At the r2SCAN level, Co2Ni3Ir [Cmmm] (remark: metallic, and in good metals electrons carry most of the heat) shows a B/G ratio of 2.46, a longitudinal wave speed cL of 5.52 km/s, a speed of sound (transverse waves) of 2.83 km/s, an average elastic wave velocity vm of 3.17 km/s, a θ_Debye of 419 K and a theoretical minimum κL of 1.2 W/m·K.
At the r2SCAN level, ZnAl5 [Cmmm] (remark: metallic, and in good metals electrons carry most of the heat) shows a B/G ratio of 2.05, a longitudinal wave speed cL of 6.52 km/s, a speed of sound (transverse waves) of 3.55 km/s, an average elastic wave velocity vm of 3.96 km/s, a θ_Debye of 470 K and a theoretical minimum κL of 1.2 W/m·K.
According to r2SCAN, Mg9In4 [I4/m] (remark: metallic, and in good metals electrons carry most of the heat) has a B/G ratio of 2.19, a longitudinal wave speed cL of 4.33 km/s, a speed of sound (transverse waves) of 2.30 km/s, an average elastic wave velocity vm of 2.57 km/s, a θ_Debye of 272 K and a theoretical minimum κL of 0.62 W/m·K.
At the r2SCAN level, montebrasite (LiAl(PO4)(OH)) shows a B/G ratio of 1.41, a longitudinal wave speed cL of 8.64 km/s, a speed of sound (transverse waves) of 5.22 km/s, an average elastic wave velocity vm of 5.77 km/s, a θ_Debye of 828 K and a theoretical minimum κL of 2.5 W/m·K.
According to r2SCAN+rVV10, CsFe2Se3 [Cmcm] has a B/G ratio of 1.63, a longitudinal wave speed cL of 2.77 km/s, a speed of sound (transverse waves) of 1.61 km/s, an average elastic wave velocity vm of 1.79 km/s, a θ_Debye of 176 K and a theoretical minimum κL of 0.37 W/m·K. Measurements on it find a Debye temperature of 164 K (single crystal, calorimetric, T^3 term of the low-temperature specific heat).
According to r2SCAN, TiTa5C6 [C2/m] (remark: metallic, and in good metals electrons carry most of the heat) has a B/G ratio of 1.43, a longitudinal wave speed cL of 6.99 km/s, a speed of sound (transverse waves) of 4.21 km/s, an average elastic wave velocity vm of 4.65 km/s, a θ_Debye of 624 K and a theoretical minimum κL of 1.7 W/m·K.
According to r2SCAN+rVV10, Ag3CuIn4Te8 [P-4] has a B/G ratio of 3.06, a longitudinal wave speed cL of 3.34 km/s, a speed of sound (transverse waves) of 1.60 km/s, an average elastic wave velocity vm of 1.80 km/s, a θ_Debye of 167 K and a theoretical minimum κL of 0.36 W/m·K.
According to r2SCAN, Pd5Sn [C2/m] (remark: metallic, and in good metals electrons carry most of the heat) has a B/G ratio of 3.82, a longitudinal wave speed cL of 4.51 km/s, a speed of sound (transverse waves) of 1.99 km/s, an average elastic wave velocity vm of 2.24 km/s, a θ_Debye of 267 K and a theoretical minimum κL of 0.76 W/m·K.
At the r2SCAN+rVV10 level, Sn6AsSe3S2 [C2/m] (remark: metallic, and in good metals electrons carry most of the heat) shows a B/G ratio of 2.19, a longitudinal wave speed cL of 3.95 km/s, a speed of sound (transverse waves) of 2.10 km/s, an average elastic wave velocity vm of 2.35 km/s, a θ_Debye of 239 K and a theoretical minimum κL of 0.53 W/m·K.
At the r2SCAN+rVV10 level, Al2(SO4)(OH)3Cl·6H2O [C2/c] shows a B/G ratio of 2.43, a longitudinal wave speed cL of 5.98 km/s, a speed of sound (transverse waves) of 3.08 km/s, an average elastic wave velocity vm of 3.45 km/s, a θ_Debye of 497 K and a theoretical minimum κL of 1.6 W/m·K.
At the r2SCAN level, Mg2AgGaAl [P21/m] (remark: metallic, and in good metals electrons carry most of the heat) shows a B/G ratio of 3.45, a longitudinal wave speed cL of 4.42 km/s, a speed of sound (transverse waves) of 2.02 km/s, an average elastic wave velocity vm of 2.28 km/s, a θ_Debye of 255 K and a theoretical minimum κL of 0.66 W/m·K.
According to r2SCAN+rVV10, AlSiSe [R-3m] has a B/G ratio of 1.65, a longitudinal wave speed cL of 4.75 km/s, a speed of sound (transverse waves) of 2.75 km/s, an average elastic wave velocity vm of 3.06 km/s, a θ_Debye of 318 K and a theoretical minimum κL of 0.70 W/m·K.